Simulation summary

compound, space group, method, remark, top optical phonon [cm⁻¹], experiment
γ-CuBr, -, revPBE+D3, without LO-TO splitting, 148, "highest zone-centre phonon 135 cm⁻¹ (77 K, inelastic neutron scattering)"
rock-salt KBr, Fm-3m, BEEF-vdW, without LO-TO splitting, 106, "KBr (Fm-3m): highest zone-centre phonon 115 cm⁻¹ (film, far-infrared transmission)"
B1 CaSe, -, optB88-vdW, without LO-TO splitting, 180, "highest zone-centre phonon 168 cm⁻¹ (single crystal, infrared reflection)"
cubic Fe3O4, -, rev-vdW-DF2, without LO-TO splitting, 613, "highest zone-centre phonon 667 cm⁻¹ (magnetite (inverse spinel), micro-Raman)"
rock-salt EuSe, Fm-3m, r2SCAN+rVV10, without LO-TO splitting, 141, zone-centre TO phonon 127 cm⁻¹ (face centered cubic)
zinc-blende ZnSe, F-43m, "PET-OMAD, harmonic, on a structure that the potential relaxed and DFT didn't", without LO-TO splitting, 208, "highest zone-centre phonon 205 cm⁻¹ (zinc blende, powder, 300 K, Raman scattering)"
RbFeMo2O8, P-3m1, GGA-PBE, without LO-TO splitting, 929, -
rock-salt LiCl, -, r2SCAN+D4, without LO-TO splitting, 200, "LiCl (Fm-3m): highest zone-centre phonon 201 cm⁻¹ (film, far-infrared transmission)"